Calculated properties

Au4Cu3 (I4/mmm) by LDA => density of states within about 0.2 eV of the Fermi level 0.298 states/eV per atom
C₈H₉BrN₂O₃ (P-1) by r2SCAN+D4 => volume 11 Å³/atom; vs expt.: volume 10.96 Å³/atom (298 K, diffraction)
SnO (Cmce), 4 GPa by HSE06+D3 => calculated smallest direct gap 2.199 eV, hole mass (harmonic mean over directions) 0.716 m_e; vs expt.: SnO (P4/nmm) at ambient pressure: smallest direct gap 2.5 eV
Ba₃SnO₅ (P-43m) by PBEsol (remark: doubtful: the cell is unstable against strain in DFT) => longitudinal speed of sound in a polycrystal 3.890 km/s, transverse speed of sound in a polycrystal 1.319 km/s, elastic Debye temperature 164.2 K
Ag₂Al₂S₂TeSe (P1), P1 chemical order, 50% hetero-pairs by PET-OMat-S (machine-learned potential) => volume 25 Å³/atom
LuAlO3 (R3m) by HSE06+BSE => median energy of the optical transitions 8.661 eV
MgFeIr2 (Fm-3m) by r2SCAN => elastic Debye temperature 383.1 K
Au₂CuIn (I4/mmm) by MS1 => calculated band gap 0.0 eV
MgTe (P4₂/mnm) by r2SCAN => median energy of the optical transitions 5.649 eV
RbGdTe₂ (R-3m) by PET-OMat-S (machine-learned potential) => bulk modulus 26 GPa
Lu2C (R-3m) by HSE06 => calculated band gap 0.0 eV
YScSe (P4/nmm), (001) plane strained biaxially by -0.8% by LAK => density of states within about 0.2 eV of the Fermi level 0.710 states/eV per atom